Simulation summary

Task: estimate the r2SCAN result for InAuCu2Sn8 (I4/mmm, No. 139).
Answer: volume 25.0 Å³ per atom

Q: What does PBEsol give for chalcopyrite CuBS2 (+4.5% uniaxial strain parallel to [001])?
A: The volume is 14.0 Å³ per atom.

Task: estimate the HSE06 result for Lu2S2Te (Immm, No. 71).
Answer: volume 28.6 Å³ per atom

Task: estimate the HSE06+D3(BJ) result for C2F6O3 (P-1, No. 2).
Answer: volume 13.6 Å³ per atom
In experiments on it, the volume is 12.73 Å³/atom (diffraction).

Task: estimate the PBEsol result for Be4SO3 (Amm2, No. 38).
Answer: volume 8.8 Å³ per atom

Q: What does PBEsol give for Ba2Ni2In (R-3m) (at 2 GPa)?
A: The volume is 29.2 Å³ per atom.

Task: estimate the PET-OMat-S (machine-learned potential) result for NaGaO2 (I-42d) (-1% biaxial strain in the (100) plane).
Answer: volume 13.4 Å³ per atom
In the lab, unstrained NaGaO2 (Pna21) shows a volume of 13.12 Å³/atom (diffraction).

Q: What does PBEsol give for ZnMoO4 (P2/c) (-1.5% uniaxial strain along [001])?
A: The volume is 10.8 Å³ per atom.
In the lab, unstrained ZnMoO4 (P-1) shows a volume of 14.27 Å³/atom (diffraction).

Task: estimate the optB88-vdW result for 2H-WS2 (+1% uniaxial strain parallel to [11-20]).
Answer: volume 18.5 Å³ per atom
When unstrained WS2 (P63/mmc) is measured, the volume is 17.68 Å³/atom (diffraction).

Task: estimate the HSE06 result for Hf3TiPd2 (P4mm, No. 99).
Answer: volume 18.6 Å³ per atom

Task: estimate the MACE-MPA-0 (machine-learned potential) result for SrHg2In2 (I4/mmm).
Answer: volume 28.6 Å³ per atom

Q: What does r2SCAN give for NiY2SiO6 (R-3, No. 148)?
A: The volume is 10.3 Å³ per atom.

Q: What does MACE-MPA-0 (machine-learned potential) give for CdLuAlSe3Te (P1, No. 1)?
A: The volume is 31.5 Å³ per atom.

Q: What does WC give for NiBi2 (C2/m, No. 12) (under 0.5 GPa pressure)?
A: The volume is 23.1 Å³ per atom.

Task: estimate the HSE06 result for spinel CdIn2O4 (Fd-3m, No. 227).
Answer: volume 13.9 Å³ per atom
When CdIn2O4 (Fd-3m) is measured, the volume is 13.75 Å³/atom (diffraction).

Task: estimate the PET-MAD-S 1.6 (machine-learned potential) result for Cd3HgS2Se2 (R3m) (+2% biaxial strain in the (10-10) plane).
Answer: volume 27.8 Å³ per atom